HSE06 run on ZnV₂O₆ (zinc metavanadate) in Amm2 finished: lattice parameter along the a axis = 5.144 Å, cell parameter along the b axis = 5.424 Å, c = 9.700 Å, density = 3.230 g/cm³, mean distance to the closest neighbouring atom = 1.742 Å [observed: ZnV2O6 (C2): density 4350 kg/m³]
rVV10 run on LiVBr₄ (lithium vanadium bromide) in P2/m, FM configuration finished: lattice parameter along the a axis = 6.076 Å, cell parameter along the b axis = 3.770 Å, c = 6.553 Å, density = 4.177 g/cm³, mean distance to the closest neighbouring atom = 2.583 Å
HSE06 run on ZnMn₂TiO₆ (zinc manganese titanium oxide) in R3 finished: lattice parameter along the a axis = 5.027 Å, c = 14.07 Å, density = 5.162 g/cm³, mean distance to the closest neighbouring atom = 1.912 Å, shortest Mn nearest-neighbour distance = 1.877 Å, d_max from Mn to its first coordination shell = 2.269 Å
PBEsol run on LaPtNi₃Pd intermetallic in Imma finished: lattice parameter along the a axis = 8.075 Å, cell parameter along the b axis = 9.028 Å, c = 5.082 Å, density = 11.05 g/cm³, mean distance to the closest neighbouring atom = 2.576 Å
r²SCAN run on GaB2As2Sb in Imm2, +0.5% biaxial strain in the (100) plane finished: lattice parameter along the a axis = 3.625 Å, cell parameter along the b axis = 11.26 Å, c = 5.287 Å, density = 5.587 g/cm³, mean distance to the closest neighbouring atom = 2.187 Å, shortest B nearest-neighbour distance = 2.093 Å
PBEsol run on 21R-silicon carbide, -2% [11̄00] uniaxial strain finished: lattice parameter along the a axis = 3.039 Å, c = 52.98 Å, density = 3.261 g/cm³, mean distance to the closest neighbouring atom = 1.867 Å, shortest Si nearest-neighbour distance = 1.867 Å, d_max from Si to its first coordination shell = 1.892 Å [observed: unstrained SiC (21R, R3m): a = 3.08, c = 52.89 Å; unstrained SiC (phase not stated): density 3.211 g/cm³]
r²SCAN run on Ti₂NbWC₃ (titanium niobium tungsten carbide) in Cm, under biaxial strain of +1.2% in the (001) plane finished: lattice parameter along the a axis = 10.24 Å, cell parameter along the b axis = 3.123 Å, c = 5.285 Å, density = 8.173 g/cm³, mean distance to the closest neighbouring atom = 2.108 Å, shortest C nearest-neighbour distance = 2.088 Å
r²SCAN run on TiAl2 in I41/amd, at 10 GPa finished: lattice parameter along the a axis = 3.852 Å, c = 23.59 Å, density = 3.866 g/cm³, mean distance to the closest neighbouring atom = 2.666 Å, shortest Ti nearest-neighbour distance = 2.666 Å, d_max from Ti to its first coordination shell = 2.929 Å [observed: TiAl2 (I41/amd) at ambient pressure: a = 3.967, c = 24.297 Å, density 3.512 g/cm³ (X-ray density)]
r²SCAN run on ordered Ru₃Al₂Si₀.₅Ge₀.₅ in C2/m, +0.5% [100] uniaxial strain finished: lattice parameter along the a axis = 8.451 Å, cell parameter along the b axis = 5.931 Å, c = 6.630 Å, density = 8.595 g/cm³, mean distance to the closest neighbouring atom = 2.541 Å, shortest Si nearest-neighbour distance = 2.503 Å
r2SCAN+D3(BJ) run on ordered SnTaTe₀.₂₅Se₀.₇₅ in I4mm, under biaxial strain of +2% in the (001) plane finished: lattice parameter along the a axis = 5.452 Å, c = 19.20 Å, density = 9.094 g/cm³, mean distance to the closest neighbouring atom = 2.760 Å, shortest Ta nearest-neighbour distance = 2.661 Å, d_max from Ta to its first coordination shell = 3.271 Å
r²SCAN run on Ni₂Ag₂In₅Bi intermetallic in P3m1, under biaxial strain of -3% in the (0001) plane finished: lattice parameter along the a axis = 4.400 Å, c = 12.50 Å, density = 8.844 g/cm³, mean distance to the closest neighbouring atom = 2.723 Å, shortest In nearest-neighbour distance = 2.556 Å, d_max from In to its first coordination shell = 3.508 Å
HSE06+D3 run on ZnYPS in R3̄m finished: lattice parameter along the a axis = 4.015 Å, c = 37.67 Å, density = 4.116 g/cm³, mean distance to the closest neighbouring atom = 2.516 Å
r2SCAN+rVV10 run on GeSb₄STe₆ in P3̄m1 finished: lattice parameter along the a axis = 4.221 Å, c = 23.73 Å, density = 6.156 g/cm³, mean distance to the closest neighbouring atom = 2.967 Å
r²SCAN run on Cs₂Cu₂ZrTe₄ (cesium copper zirconium telluride) in P2, C222 chemical order, 100% hetero-pairs finished: lattice parameter along the a axis = 6.297 Å, cell parameter along the b axis = 6.297 Å, c = 8.384 Å, density = 5.359 g/cm³, mean distance to the closest neighbouring atom = 2.961 Å
r²SCAN run on TiTaNiCu2 in P4/nmm finished: lattice parameter along the a axis = 3.122 Å, c = 13.96 Å, density = 10.12 g/cm³, mean distance to the closest neighbouring atom = 2.539 Å, shortest Ni nearest-neighbour distance = 2.489 Å, d_max from Ni to its first coordination shell = 2.619 Å
r²SCAN run on TiGa₂ intermetallic in Cmmm finished: lattice parameter along the a axis = 3.855 Å, cell parameter along the b axis = 12.14 Å, c = 3.957 Å, density = 6.719 g/cm³, mean distance to the closest neighbouring atom = 2.656 Å, shortest Ti nearest-neighbour distance = 2.669 Å